Simulation summary

crystal, space group, case, method, remark, result, measured
Zr₆ScGa₂O₃, "C2/m, #12", -, DFT (r2SCAN), -, calculated density 6.459 g/cm^3; mean nearest-neighbour distance 2.412 angstrom; lattice constant a 5.500 angstrom; b-axis length 9.853 angstrom; length of lattice vector c 7.756 angstrom; angle β between the conventional lattice vectors a and c 107.5 °, -
MgCd4SeTe4, R3m, -, DFT (r2SCAN), -, hole effective mass mh* harmonically averaged over directions 0.286 m0, -
HfW3, P4/mmm, -, PET-OMAD-S (machine-learned potential), -, B0 230 GPa, -
anti-ThCr2Si2-type Er2BiO2, I4/mmm, -, TM, -, magnetization M 1.15 μ_B/atom, -
Cs2SnCl2I2, I4/mmm, +1.6% biaxial strain in the (100) plane, DFT (r2SCAN), -, V/N 44.1 Å³/atom, -
Cs₂YLuS₄, "P3̄m1, #164", on the lattice of Cs2LaLuS4, r2SCAN+D3(BJ)-ATM, -, "calculated direct gap Eg,dir 3.244 eV", -
Na2ScO6Br, R-3, -, SOGGA, -, lowest optical phonon frequency at Γ (imaginary shown as negative) 88.79 1/cm, -
CaLa₂CrO₆, "R3̄, #148", -, DFT (PBEsol), -, V/N 12.9 Å³/atom, -
MgAl2Se4, P-42m, -, PET-OMat-S+D3(BJ) (machine-learned potential), -, B0 44 GPa, -
Rb₃K₃TeS₂Se₃, "R3, #146", -1.5% uniaxial strain along [1-100], PET-OMat-S (machine-learned potential), -, lowest optical phonon frequency at Γ (imaginary shown as negative) 35.73 1/cm, -
Zn2GaAl, C2/m, -, hybrid DFT (HSE06), -, formation energy per atom 0.04 eV/atom, -
Sn₂GePb₅, "Pm, #6", -, PET-MAD-S 1.6 (machine-learned potential), -, lowest optical phonon frequency at Γ (imaginary shown as negative) 13.84 1/cm, -
RbScC₂S₄O₂, "P1̄, #2", -, mBEEF, doubtful, hole effective mass mh* harmonically averaged over directions 1.206 m0, -
Cs₂VI₃F, "Immm, #71", +3% uniaxial strain along [010], hybrid DFT (HSE06), without LO-TO splitting, highest phonon wavenumber at q = 0 (without LO–TO splitting) 262 1/cm, -
Ag2Ga2SeSTe2, C2, "+1% biaxial strain in the (001) plane, other dimensions held", DFT (r2SCAN), -, lowest optical phonon frequency at Γ (imaginary shown as negative) 24.89 1/cm, -
Lu₂InF₇, "Cmmm, #65", -, SevenNet-0 (machine-learned potential), -, formation energy per atom -3.65 eV/atom, -
Ca2MgSe3, Immm, -, hybrid DFT (HSE06), -, formation energy per atom -1.91 eV/atom, -
LiAlI4, I-4, -, DFT (PBEsol), -, hole effective mass mh* harmonically averaged over directions 1.255 m0; Hill-averaged shear modulus GH 3.33 GPa; aggregate Young's modulus Y (VRH) 8.43 GPa; elastic stiffness constant C11 8.89 GPa; elastic stiffness constant C12 2.25 GPa, -
HfMn₂Pt₉, "P3̄m1, #164", -, r2SCAN+SOC, -, magnetization M 0.77 μ_B/atom, -
Hf2MoAg, P4/mmm, -, hybrid DFT (HSE06), -, formation energy per atom -0.08 eV/atom, -
In₄S₂Te₃Se, "P1, #1", +2% biaxial strain in the (010) plane, hybrid DFT (HSE06), without LO-TO splitting, highest phonon wavenumber at q = 0 (without LO–TO splitting) 343 1/cm, -
TiMnIrNi, "Pmmm, #47", -, DFT (r2SCAN), not the ground state, formation energy per atom -0.58 eV/atom, -
Be₂SnSiP₄, "I4̄, #82", -, PET-OMat-S (machine-learned potential), -, B0 81 GPa, -
SiO₂, "P2₁/c, #14", +1.5% biaxial strain in the (100) plane, Vashishta (force field), -, V/N 14.3 Å³/atom, unstrained SiO2 (P3121): volume 12.62 Å³/atom (diffraction)